* tetragonal strontium hafnium titanium oxide Sr2HfTiO6 (space group No. 99): SevenNet-l3i5 (machine-learned potential) elastic stiffness c44 73.16 GPa, highest zone-center phonon frequency of the computed cell 789.5 cm⁻¹
* KBiS2 (space group R-3m), (11-20) surface, 8.2 Å film: PBEsol surface energy 0.36 J m⁻²
* trigonal In3PAs2 (space group No. 156): HSE06 calculated lowest direct bandgap 0.478 eV [lab value: In3PAs2 (alloy, F-43m): band gap = 0.7 eV (0 K, transmission edge and photoluminescence)]
* (001)-oriented monoclinic SnGe2O6 surface (space group No. 15), 10.6 Å thick layer: PBE+D3(BJ) (remark: doubtful: it includes the strain energy of another functional's geometry) surface energy 1.47 J m⁻²
* monoclinic cesium barium antimonide CsBaSb4 (space group No. 6), neutral B at an interstitial site (B_i), 36-atom supercell, elemental reference states: LDA (remark: doubtful: it includes the strain energy of another functional's geometry) formation enthalpy 2.03 eV
* cubic Ta-Nb-Ir compound Ta2NbIr (space group No. 225), neutral Ir-site vacancy (V_Ir), 32-atom simulation cell: r2SCAN near-Fermi-level density of states (DOS, window half-width ≈ 0.4 eV) 0.524 states/eV per atom
* (001)-oriented fcc Ti surface, 6.2 Å thick layer: PBEsol work function 4.07 eV [lab value: Ti (P63/mmc): work function = 4.45 eV (photoelectric)]
* InAl2Se2S, 2D slab: PBEsol (remark: doubtful) conduction band minimum below the vacuum level 3.90 eV
* CaMn2Ge2 (space group I4/mmm), (100) surface, 5.9 Å film: PBEsol work function 3.84 eV
* BaLi2GeSe4 (space group I-42m): MACE-MPA-0 (machine-learned potential) arithmetic mean of the Voigt and Reuss shear moduli 16.61 GPa, isotropic Young's modulus in the Voigt–Reuss–Hill (VRH) scheme 42.50 GPa, highest zone-center phonon frequency of the computed cell 292.4 cm⁻¹, ν (Hill average) 0.279, polycrystalline longitudinal elastic wave velocity vl 3.570 km/s, transverse wave speed cT in a polycrystalline solid 1.976 km/s
* (11-20)-oriented trigonal ordered Mg0.5Zn0.5O surface (space group No. 156), 6.5 Å thick layer: LDA (remark: doubtful: it includes the strain energy of another functional's geometry) surface energy 1.42 J m⁻²
* ThNi2B2C (space group I4/mmm), Cu substituting for Ni, 1 in 10: MACE-MPA-0 (machine-learned potential) energy of substitution 0.58 eV